compound & symmetry & system & method & mean atomic volume [Å^3/atom] & expt. \\
\hline
BiN$_{3}$Nb$_{3}$Ta & Cm & - & hybrid DFT (HSE06) & 14.8 & - \\
Cd$_{6}$S$_{3}$SeTe$_{2}$ & C2 & - & PET-OMAD-S+D3(BJ) (machine-learned potential) & 27.3 & - \\
Ag$_{2}$PbSe$_{4}$Zn & I$\bar{4}$ & - & PET-OMAD-S (machine-learned potential) & 26.4 & - \\
Cu$_{2}$GeS$_{2}$Te & Imm2 & pressurized to 12 GPa & PET-OMat-S (machine-learned potential) & 18.6 & - \\
CaSc2Pt3 & P4/mmm & - & SOGGA & 18.3 & - \\
AgBa$_{4}$Zn & P4/mmm & - & DFT (r2SCAN) & 44.0 & - \\
Ga$_{2}$SeSi & I$\bar{4}$2d & (100) biaxial strain, ε = -0.5% & DFT (r2SCAN) & 23.0 & - \\
Ta4CuNiAl4 & Amm2 & - & DFT (r2SCAN) & 15.2 & - \\
KMg4Sb3 & P4/mmm & at 2 GPa & MACE-MPA-0 (machine-learned potential) & 28.8 & - \\
SiSnTi$_{2}$ & I$\bar{4}$m2 & - & DFT (LDA) & 16.1 & - \\
Ca$_{2}$Pd$_{2}$Sn & Immm & - & DFT (r2SCAN) & 22.9 & - \\
GeO$_{8}$Zr$_{3}$ & I$\bar{4}$2m & - & r2SCAN+rVV10 & 10.9 & volume = 10.91 Å³/atom (diffraction) \\
GeLa$_{2}$MoO$_{8}$ & I$\bar{4}$ & - & DFT-PBEsol & 13.4 & - \\
Mg$_{2}$Pb$_{2}$S$_{5}$Sn & R3m & pressurized to 4 GPa & DFT (r2SCAN) & 21.4 & - \\
As$_{3}$In$_{5}$PSb & Imm2 & - & PET-MAD-S 1.6+D3(BJ) (machine-learned potential) & 28.6 & - \\
Sb$_{2}$SnY & P4/mmm & - & DFT-PBEsol & 29.1 & - \\
CHfNZr & I$\bar{4}$m2 & - & hybrid DFT (HSE06) & 12.2 & - \\
AlNaSe$_{2}$ & I$\bar{4}$2d & - & r2SCAN-L & 25.7 & AlNaSe2 (C2/c): volume = 24.88 Å³/atom (diffraction) \\
CaSnCl4 & C2/m & - & DFT (LDA) & 26.3 & - \\
AgAl$_{3}$Cu$_{2}$ScZr$_{2}$ & Amm2 & - & PET-OMAD-S (machine-learned potential) & 17.0 & - \\
AgAsBe & P6$_{3}$/mmc & - & DFT-PBEsol & 16.1 & - \\
HgMg$_{3}$S$_{3}$Te & Pmm2 & - & SevenNet-0 (machine-learned potential) & 26.4 & - \\
BaBrI & Pnma & - & DFT (r2SCAN) & 38.0 & - \\
AgCd & P4/mmm & - & DFT-PBEsol & 18.1 & AgCd (Pm-3m): volume = 18.46 Å³/atom (diffraction) \\